{"compound": "3R-WS2", "system": "uniaxial [11-20] strain of +0.5%", "method": "rev-vdW-DF2", "lowest zone-center optical phonon frequency (negative if imaginary) [cm^-1]": 290.2, "average lattice thermal conductivity at room temperature [W/(m K)]": 117.2, "in-plane (⊥ c) lattice thermal conductivity at room temperature [W/(m K)]": 174.2, "c-axis phonon thermal conductivity κ_ph at room temperature [W/(m K)]": 3.196, "average lattice thermal conductivity of the isotopically pure crystal at room temperature [W/(m K)]": 159.0, "observed": "unstrained WS2 (P63/mmc): thermal conductivity 53 W/(m K) (bilayer), thermal conductivity 124 W/(m K) (in the basal plane, 295 K), thermal conductivity 1.7 W/(m K) (along c, 295 K)"}
{"compound": "B2 AlCo", "space_group": "Pm-3m", "system": "biaxially strained by +3% in the (111) plane, cell otherwise fixed", "method": "hybrid DFT (HSE06)", "lowest zone-center optical phonon frequency (negative if imaginary) [cm^-1]": 290.6}
{"compound": "LuZrTi2P2", "space_group": "I4mm", "system": "+0.75% biaxial strain in the (001) plane", "method": "DFT (PBEsol)", "lowest zone-center optical phonon frequency (negative if imaginary) [cm^-1]": 125.6}
{"compound": "ZnMg2PbSe4", "space_group": "Pm", "method": "hybrid DFT (HSE06)", "lowest zone-center optical phonon frequency (negative if imaginary) [cm^-1]": 29.35}
{"compound": "NiPtLa2B2N2", "space_group": "P-4m2", "method": "DFT (PBEsol)", "lowest zone-center optical phonon frequency (negative if imaginary) [cm^-1]": 107.0, "ρ_ph(300 K) in the ab plane [μΩ·cm]": 26.62, "phonon resistivity ρ_ph parallel to c at room temperature [μΩ·cm]": 28.84, "electron-phonon coupling constant λ": 0.582, "electronic mean free path at room temperature [nm]": 5.401}
{"compound": "ordered Mg1.5Zn0.5SiO4", "space_group": "Cm", "system": "uniaxial [001] strain of +2%", "method": "rigid-ion Morse (force field)", "lowest zone-center optical phonon frequency (negative if imaginary) [cm^-1]": 72.96}
{"compound": "ThCa2S4", "space_group": "Cmmm", "system": "uniaxial [001] strain of -3%", "method": "DFT (r2SCAN)", "lowest zone-center optical phonon frequency (negative if imaginary) [cm^-1]": 62.60, "average ε_∞": 4.532, "static refractive index n(0) averaged over directions": 2.129}
{"compound": "La6AsP3Se2", "space_group": "C2", "system": "under biaxial strain of +2.4% in the (100) plane", "method": "PET-OMat-S (machine-learned potential)", "lowest zone-center optical phonon frequency (negative if imaginary) [cm^-1]": 83.70}
{"compound": "Sc3NiCu2", "space_group": "P4/mmm", "method": "DFT (PBEsol)", "lowest zone-center optical phonon frequency (negative if imaginary) [cm^-1]": 95.84, "ρ_ph(300 K) in the ab plane [μΩ·cm]": 18.67, "phonon resistivity ρ_ph parallel to c at room temperature [μΩ·cm]": 25.78, "electron-phonon coupling constant λ": 0.420, "electronic mean free path at room temperature [nm]": 4.549}
{"compound": "Ga6Se5S", "space_group": "P3m1", "system": "uniaxial [1-100] strain of +2.4%", "method": "r2SCAN+D3(BJ)", "lowest zone-center optical phonon frequency (negative if imaginary) [cm^-1]": 15.20}
{"compound": "BaCaSnO4", "space_group": "Cmcm", "system": "on the lattice of BaSrSnO4", "method": "SevenNet-0 (machine-learned potential)", "lowest zone-center optical phonon frequency (negative if imaginary) [cm^-1]": -166.9}
{"compound": "Kr", "space_group": "P63/mmc", "method": "HSE06+D3", "lowest zone-center optical phonon frequency (negative if imaginary) [cm^-1]": 18.10}
{"compound": "spinel Sc2ZnO4", "method": "rigid-ion Morse (force field)", "lowest zone-center optical phonon frequency (negative if imaginary) [cm^-1]": 177.5}
{"compound": "In2RbKAs2O", "space_group": "Cm", "method": "DFT (r2SCAN)", "lowest zone-center optical phonon frequency (negative if imaginary) [cm^-1]": 66.47}
{"compound": "Mg5CaSe6", "space_group": "C2/m", "system": "under biaxial strain of +0.5% in the (100) plane", "method": "DFT (r2SCAN)", "lowest zone-center optical phonon frequency (negative if imaginary) [cm^-1]": 91.70, "average ε_∞": 5.690, "static refractive index n(0) averaged over directions": 2.385}
{"compound": "ordered AlAs0.5Sb0.5", "space_group": "P-4m2", "system": "under biaxial strain of -1.2% in the (001) plane", "method": "PET-OMAD-S (machine-learned potential)", "lowest zone-center optical phonon frequency (negative if imaginary) [cm^-1]": 76.95, "average lattice thermal conductivity at room temperature [W/(m K)]": 36.32, "in-plane (⊥ c) lattice thermal conductivity at room temperature [W/(m K)]": 37.23, "c-axis phonon thermal conductivity κ_ph at room temperature [W/(m K)]": 34.49, "average lattice thermal conductivity of the isotopically pure crystal at room temperature [W/(m K)]": 36.88}
{"compound": "BaIrSiO6", "space_group": "P312", "system": "+1% uniaxial strain along [11-20]", "method": "DFT (PBEsol)", "remark": "doubtful", "lowest zone-center optical phonon frequency (negative if imaginary) [cm^-1]": 83.03}
{"compound": "WCrSr2O6 double perovskite", "space_group": "I4/m", "method": "DFT (PBEsol)", "lowest zone-center optical phonon frequency (negative if imaginary) [cm^-1]": 21.80}
{"compound": "Au2Pt4MnMgN2", "space_group": "I4/mmm", "system": "at the lattice parameters of MgMnNi4Au2N2", "method": "DFT (r2SCAN)", "lowest zone-center optical phonon frequency (negative if imaginary) [cm^-1]": -68.32}
{"compound": "NiWHf2", "space_group": "P4/mmm", "method": "DFT (PBEsol)", "lowest zone-center optical phonon frequency (negative if imaginary) [cm^-1]": 91.43}
{"compound": "NaH2I", "space_group": "Pmmn", "method": "DFT (r2SCAN)", "remark": "doubtful: two programs disagree under PBEsol", "lowest zone-center optical phonon frequency (negative if imaginary) [cm^-1]": -98.79}
{"compound": "Li2CsCl3", "space_group": "Immm", "system": "on the lattice of Li2TlCl3", "method": "DFT (PBEsol)", "lowest zone-center optical phonon frequency (negative if imaginary) [cm^-1]": 64.60}
{"compound": "InAgCu3", "space_group": "Cm", "system": "at 10 GPa", "method": "PET-OMAD-S (machine-learned potential)", "remark": "doubtful: it relaxed to a cell whose proportions differ from the given one's by over 8%", "lowest zone-center optical phonon frequency (negative if imaginary) [cm^-1]": 105.8}
{"compound": "RhLiSe2", "space_group": "P-3m1", "method": "DFT (PBEsol)", "lowest zone-center optical phonon frequency (negative if imaginary) [cm^-1]": 182.2}
{"compound": "W2Pb3N6", "space_group": "I4/mmm", "method": "DFT (PBEsol)", "lowest zone-center optical phonon frequency (negative if imaginary) [cm^-1]": 37.34}
{"compound": "Bi2OS2", "space_group": "C2/m", "method": "rVV10", "lowest zone-center optical phonon frequency (negative if imaginary) [cm^-1]": 36.76}
{"compound": "LaBiSc2O6", "space_group": "R3", "method": "hybrid DFT (HSE06)", "lowest zone-center optical phonon frequency (negative if imaginary) [cm^-1]": 82.20}
{"compound": "In2Ba2O5", "space_group": "I-42m", "method": "DFT (PBEsol)", "lowest zone-center optical phonon frequency (negative if imaginary) [cm^-1]": 96.27, "average ε_∞": 4.625, "static refractive index n(0) averaged over directions": 2.151, "refractive index difference n_e − n_o": -0.025}
{"compound": "TaCsN2", "space_group": "I-42d", "method": "DFT (r2SCAN)", "lowest zone-center optical phonon frequency (negative if imaginary) [cm^-1]": 14.09}
{"compound": "BaMg2Cu2", "space_group": "I4/mmm", "system": "-1.5% uniaxial strain along [001]", "method": "hybrid DFT (HSE06)", "lowest zone-center optical phonon frequency (negative if imaginary) [cm^-1]": 85.97}
{"compound": "NiRu5", "space_group": "P-6m2", "method": "hybrid DFT (HSE06)", "lowest zone-center optical phonon frequency (negative if imaginary) [cm^-1]": 83.57}
{"compound": "GaAgNiSr", "space_group": "R3m", "method": "DFT (r2SCAN)", "lowest zone-center optical phonon frequency (negative if imaginary) [cm^-1]": 77.70}